Calculations on Cl7 Hg2 Nb1 in I4̄m2, #119 with HSE06 yield a computed least direct gap of 2.19 eV.
With HSE06, we obtain for Ag1 Al1 Ge1 Te4 in I4̄, #82 a computed least direct gap of 1.76 eV.
Calculations on rubidium iodate in R3m, #160 with HSE06 yield a computed least direct gap of 4.26 eV, a computed band gap with spin-orbit coupling of 4.07 eV, a density of 4.48 g/cm³ and an energy above competing phases of -103 meV/atom. In experiments on it, the band gap is 4.0 eV (powder) and the density is 4.471 g/cm³ (305 K).
With HSE06, we obtain for (NH4)3Si4H8Cl3 in P2 a computed least direct gap of 3.87 eV.
With rev-vdW-DF2, we obtain for At1 Bi1 Te1 in P3̄m1, #164 a computed least direct gap of 0.45 eV.
With PBE, we obtain for Ag1 As2 Ba2 Li1 in P6̄m2, #187 a computed least direct gap of 0.33 eV.
Calculations on cadmium hydroxychloride in P3m1, #156 with HSE06 yield a computed least direct gap of 4.20 eV.
With HSE06, we obtain for Ba1 Ge1 Li2 S4 in I4̄2m, #121 a computed least direct gap of 3.15 eV. As measured, it has a band gap of 3.66 eV (tetragonal).